Calculated properties

Compound; Space group; System; Method; Remark; Valence band maximum below the vacuum level [eV]; measured
BiBe2I; P3m1, #156; (11-20) face, 10.3 Å film; HSE06+D3(BJ); doubtful: the cells may differ in a second way, such as a distortion that only some of them made, so their differences needn't come from the stated change; 4.9; -
Al6Te2SSe3; -; Sb substituting for Se (site 2 of 2) in a sheet, 1 in 9; PBE; doubtful; 5.2; -
BiBaLi; P-62m, #189; (10-10) face, 14.5 Å film; HSE06@PBE; -; 2.9; -
ordered Si0.5Ge0.25Sn0.25; P3m1, #156; (11-20) face, 6.1 Å film, hydrogen-capped; AM05; -; 4.9; -
MgPbSeTe; R3m; (11-20) surface, 4.3 Å film; HSE06@PBE; -; 5.6; -
HgCd2SSe2; Imm2, #44; (100) face, 6.4 Å film; PBEsol; -; 5.6; -
IGZO (InGaZnO4); R3m, #160; (11-20) face, 8.3 Å film; PBEsol; -; 6.1; -
Rb2BrI; P4/mmm; (110) surface, 14.2 Å film; HSE06@PBE; -; 6.4; -
germanium monosulfide (GeS); -; 2D slab; HSE06; -; 5.4; -
Cs4CdAsP; R3m; (11-20) surface, 15.5 Å film; r2SCAN; -; 2.4; -
Al2AsSb; P3m1; (11-20) surface, 8.4 Å film; LDA; -; 5.4; -
SnSi2Ge3; P3m1, #156; (11-20) face, 4.0 Å film, hydrogen-capped; r2SCAN; -; 5.1; -
cesium hexafluoroantimonate (CsSbF6); R-3, #148; (11-20) face, 7.6 Å film; r²SCAN+D3(BJ); -; 10.0; -
indium monotelluride (InTe); P6_3/mmc, #194; 2D slab, 3 layers; TPSS; -; 4.9; -
rutile germanium oxide; -; (110) face, 9.4 Å film; PBEsol+D3(BJ); -; 7.6; -
B1 scandium mononitride; -; (110) face, 6.4 Å film; PBE; -; 3.5; -
barium chloride (BaCl2); -; (001)-cut slab, about 9 Å thick, with Br for the outermost Cl; optB88-vdW; -; 7.0; -
tungsten disulphide (WS2); P6_3/mmc, #194; 2D slab, 4 layers; HSE06@PBE; -; 5.3; WS2 (R3m): ionisation energy = 5.74 eV (film, 1 layer)
SnPb4Se5; R-3m, #166; (11-20) face, 8.6 Å film; PBEsol; -; 4.5; -
Ga2AlIn3P3As3; Cm, #8; (010) face, 12.2 Å film; r²SCAN+D3(BJ); -; 5.3; -
ordered GaTe0.5Se0.5; P6_3mc, #186; 2D slab, 3 layers; revTPSS; doubtful; 4.6; -
Al3As2Sb; Imm2, #44; (010) face, 18.8 Å film; PW91; -; 4.9; -
potassium bisulfide (KHS); P2_1/m, #11; (110) face, 9.5 Å film; PBE+D3; -; 4.6; -
lithium zinc antimonide (LiZnSb); P6_3mc, #186; (11-20) face, 8.7 Å film; r2SCAN; -; 4.1; -
ordered Cd0.4Hg0.6Se0.2Te0.8; Imm2, #44; (100) face, 4.6 Å film; PBEsol; -; 5.2; -
GaBiO3; R3c, #161; (11-20) face, 8.3 Å film; PBEsol; -; 6.5; -
InKS2; R-3m, #166; (11-20) face, 3.9 Å film; r2SCAN; -; 5.5; -
titania-II; Pbcn, #60; (001) face, 4.9 Å film; PBEsol; -; 7.0; TiO2 (P42/mnm): ionisation energy = 7.36 eV (single crystal, (001) face, photoelectron spectroscopy)
PtZrSn2S4Se4; -; 2D slab; r2SCAN; -; 6.3; -
CdInAlO4; R3m; (11-20) surface, 6.7 Å film; PBEsol; -; 6.0; -
antimony(III) sulfide (Sb2S3); C2/m, #12; 2D slab, 1 layer; SCAN; -; 6.3; -
ordered CuGa0.5Al0.5O2; C2/m, #12; (010) face, 5.9 Å film; PBE; -; 4.9; -